First-principles data

Crystal  Space group  Case  Theory  Remark  Result  experiment
HfSnO$_4$  Cmmm  +3% biaxial strain in the (001) plane  GW (G0W0@PBE)  -  calculated smallest direct gap 3.422 eV  -
ZrMo2O8  P-3m1  +1.5% biaxial strain in the (0001) plane  GGA-PBEsol  -  calculated smallest direct gap 2.851 eV  -
MnSeO4  Cmcm  spins alternating (001) planes  r2SCAN0  -  calculated smallest direct gap 4.190 eV; largest spin moment on one atom 4.588 μB  MnSeO4 (α, NiSO4 type, Cmcm): ordered moment = 4.76 μB (for Mn, 5 K, neutron diffraction)
HZO  P$\bar{4}$m2  +0.8% uniaxial strain along [110]  HSE06@PBE  -  calculated smallest direct gap 6.339 eV  -
Sn$_5$Ge$_3$O$_8$  Imm2  +1.5% biaxial strain in the (001) plane  r2SCAN+rVV10  -  calculated smallest direct gap 0.867 eV  -
potassium aurate  Cmcm  +2% uniaxial strain along [001]  HSE06@PBE  -  calculated smallest direct gap 3.466 eV  -
hafnium silicate  Cmmm  -  HSE  -  calculated smallest direct gap 3.463 eV  -
LiCa$_2$BiTi$_4$O$_{12}$  I4/mmm  at 4 GPa  B3LYP  -  calculated smallest direct gap 3.878 eV  -
AlCl3  -  sheet, +1% biaxial strain in its plane  HSE06@PBE  -  calculated smallest direct gap 6.976 eV  -
B1 lithium chloride  -  +2% biaxial strain in the (001) plane, other dimensions held  GGA-PBEsol  -  calculated smallest direct gap 6.101 eV  unstrained LiCl (rock-salt, Fm-3m): band gap = 9.5 eV (approximate)
Y$_3$Sc$_2$InN$_6$  P3m1  -  HSE  -  calculated smallest direct gap 2.078 eV  -
rocksalt cesium chloride  -  -  GW (G0W0@PBE)  -  calculated smallest direct gap 7.631 eV  CsCl (Pm-3m): band gap = 8.2 eV
Cd$_2$HgS$_2$Se  P3m1  at 1.5 GPa  HSE06@PBE  -  calculated smallest direct gap 0.996 eV  -
CaCo$_2$SnO$_6$  R32  -  GGA-PBEsol  doubtful: the gap is so narrow that the bands may be crossed or inverted  calculated smallest direct gap 0.182 eV  -
YGe$_2$SbTe$_5$  P3m1  -  LDA  -  calculated smallest direct gap 0.573 eV  -
TiSnS$_4$  P$\bar{3}$m1  on the lattice of HfSnS4  LDA (VWN)  -  calculated smallest direct gap 0.463 eV  -
sodium lanthanum titanate  P4/mmm  +5.4% shear strain between [100] and [001]  PBEsol0  -  calculated smallest direct gap 4.282 eV  -
ZrHf$_3$O$_8$  P2/m  -  HSE03  -  calculated smallest direct gap 5.097 eV  -
ruthenium monosilicide  F$\bar{4}$3m  -  GGA-PBEsol  -  calculated smallest direct gap 0.437 eV  RuSi (P213): band gap = 0.26 eV (electrical transport)
YAlN$_2$  P4/mmm  -  GW (G0W0@PBE)  -  calculated smallest direct gap 1.218 eV  -
InGaS$_3$  Cm  -0.75% biaxial strain in the (010) plane  HSE06@PBE  -  calculated smallest direct gap 2.242 eV  unstrained InGaS3 (P61): band gap = 2.73 eV (imaging spectroscopic ellipsometry)
CdZrO$_2$Br$_2$  P4mm  -  PBE+D3(BJ)  -  calculated smallest direct gap 1.344 eV  -
Ba$_4$MgZnAs$_4$  I222  -  PBE+D4  -  calculated smallest direct gap 0.720 eV  -
rocksalt barium selenide  Fm$\bar{3}$m  +1.5% biaxial strain in the (001) plane  HSE06@PBE  -  calculated smallest direct gap 2.990 eV  unstrained BaSe (NaCl structure, Fm-3m): smallest direct gap = 3.66 eV (2 K, at X)
Li$_4$PCl  R$\bar{3}$m  +1% biaxial strain in the (0001) plane  revPBE+D3(BJ)  -  calculated smallest direct gap 0.957 eV  -
Sr$_2$Br$_3$I  P$\bar{6}$m2  +2.25% biaxial strain in the (10-10) plane  HSE06@PBE  -  calculated smallest direct gap 3.957 eV  -
magnesium aluminate spinel  -  -  HSE06@PBE  -  calculated smallest direct gap 7.078 eV  -
thortveitite-type Mg2As2O7  C2/m  -  PBE0@PBE  -  calculated smallest direct gap 5.630 eV  -
Li$_2$NbBiO$_6$  R3  +1.5% biaxial strain in the (0001) plane  r²SCAN  -  calculated smallest direct gap 1.923 eV  -
Mg2ZnO3  P3m1  P3m1 order with 17% unlike pairs  LDA  -  calculated smallest direct gap 1.823 eV  -
Ca$_2$Zn$_2$S$_3$Se  P3m1  -  HSE06@PBE  -  calculated smallest direct gap 2.478 eV  -
PbCdSSe  P3m1  -  HSE06@PBE  -  calculated smallest direct gap 1.291 eV  -